## CsCl-type CaTl [Pm-3m]
r²SCAN+rVV10 results
density: 7.23 g/cm³
energy above competing phases: -71 meV/atom
cohesive energy: 2.82 eV/atom
states at Fermi level: 0.43 per eV per atom

## NiO [Fm-3m]
r²SCAN results
volume: 9 Å³/atom
experimental value: volume = 9.12 Å³/atom (diffraction)

## hexagonal CaIn₂Bi₂ [P6₃/mmc]
r²SCAN results
remark: only rough, in a semimetal
ratio of the second-greatest to the greatest of the three principal plasma energies: 0.80

## trigonal Mg₃Ta₆O₁₁ [P3̄m1]
HSE results
computed least direct gap: 1.72 eV

## orthorhombic KCuS [Pnma]
AMSET without the carriers' screening of phonons (r²SCAN's bands fitted to HSE06's, with spin-orbit coupling) results
mobility of electrons at 600 K by AMSET: 6 cm²/(V s)
peak power factor with electrons at 600 K by AMSET: 3.8 μW/(cm K²)
Seebeck coefficient with 10¹⁹ electrons per cm³ at 600 K by AMSET: -396 μV/K
peak figure of merit with electrons at 600 K for an assumed lattice: 0.20
mobility of electrons at 600 K by AMSET along the second-best axis: 3 cm²/(V s)
rate at which polar phonons scatter electrons in the pure crystal at 600 K: 465.1 per ps

## Y2TeS2 [Immm]
r²SCAN results
formation energy: -2.2 eV/atom

## HgCd2Se2S [Cmc21], (110) surface
r²SCAN+rVV10 results
ionization potential: 6.0 eV

## tetragonal Cu₂As [P4/nmm]
r²SCAN+rVV10 results
magnetic moment: 0.0 μB/atom

## monoclinic Zn₃Ta₂O₈ [C2/c]
r²SCAN results
lattice thermal conductivity along a at 300 K by the Boltzmann equation in r2SCAN: 6.29 W/(m K)
lattice thermal conductivity along b at 300 K by the Boltzmann equation in r2SCAN: 5.38 W/(m K)
lattice thermal conductivity along c at 300 K by the Boltzmann equation in r2SCAN: 5.68 W/(m K)
free path beyond which half of the heat is carried at 300 K by the Boltzmann equation in r2SCAN: 96.1 nm
mean lattice thermal conductivity with one isotope of each element at 300 K by the Boltzmann equation in r2SCAN: 5.63 W/(m K)
share of the heat-carrying phonons' scattering that is by four-phonon collisions at 300 K by the Boltzmann equation in r2SCAN: 6.9 %

## orthorhombic YPdGa [Pnma]
r²SCAN results
width of the hyperbolic range of photon energy: 0.00 eV
chroma C*: 12
lightness L*: 77
redness a*: 5
yellowness b*: 12
least plasma energy over polarisations: 3.07 eV

## monoclinic CaZn₃O₄ [Cm]
r²SCAN results
electronic permittivity by r2SCAN: 4.01

## hexagonal AlZr₃N₂ (101̄2) [P6₃/mmc]
r²SCAN results
surface energy: 1.9 J/m2

## SrHfSb2 [R-3m], (10-14) surface
r²SCAN+rVV10 results
work function: 3.9 eV

## tetragonal FeCo₂ [I4/mmm]
r²SCAN results
bulk modulus: 200 GPa

## cubic ZnSc₂S₄ [Fd3̄m], temperature: 300, grain: 20, mass of: Sc, mass: 27.0
Boltzmann equation in r²SCAN, with Sc's mass set to 27 results
mean lattice thermal conductivity in grains of 20 nm at 300 K by the Boltzmann equation in r2SCAN, with one element's mass changed: 2.68 W/(m K)

## tetragonal AgZn₂InTe₄ [I4̄2m]
r²SCAN+rVV10 results
formation energy: -0.4 eV/atom

## Li11ZrSb5 [Cm]
r²SCAN results
largest coupling of a longitudinal thickness vibration: 0.7 %
largest longitudinal piezoelectric strain coefficient: 5.9 pC/N
largest longitudinal piezoelectric stress coefficient: 0.24 C/m²
largest transverse coefficient e31,f of a clamped film: 0.23 C/m²
largest longitudinal piezoelectric voltage coefficient: 38.5 mV m/N
largest harvesting figure e31,f²/ε: 0.3 GPa

## orthorhombic ordered In₂Se₀.₅S₂.₅ [Pmmn]
DD-r²SCANH with spin-orbit coupling results
computed band gap: 1.6 eV

## orthorhombic ThHf₄N₆ [Cmcm]
r²SCAN+rVV10 results
volume: 13 Å³/atom

## HgCd4Te5 [I-4]
at 0 K, r²SCAN results
largest clamped Pockels coefficient r: 10.02 pm/V
clamped n³r in the best direction: 247.5 pm/V
largest clamped n³r over the permittivity along the field: 19.52 pm/V

## orthorhombic perovskite BiInO₃ [Pna2₁]
HSE results
remark: without LO-TO splitting
highest zone-center phonon: 607 cm-1

## rhombohedral Na₂Nb₄O₁₁ [R3c]
r²SCANh, of the electrons alone, at long wavelengths results
birefringence: 0.023
refractive index: 2.239

## tetragonal Cd₅OS₄ [I4̄m2], temperature: 900, bands: hse06, doping: 19
Boltzmann transport with scattering in proportion to the density of states (r²SCAN's bands fitted to HSE06's, with spin-orbit coupling) results
Seebeck coefficient with 10¹⁹ electrons per cm³ at 900 K, with scattering in proportion to the density of states: -166 μV/K
Seebeck coefficient with 10¹⁹ holes per cm³ at 900 K, with scattering in proportion to the density of states: 479 μV/K

## graphite (C) [P6₃/mmc], (0001)-oriented surface
r²SCAN+rVV10 results
surface energy: 0.2 J/m2
experimental value: surface energy = 0.11 J/m² (graphite, (0001) face, basal plane, approximate)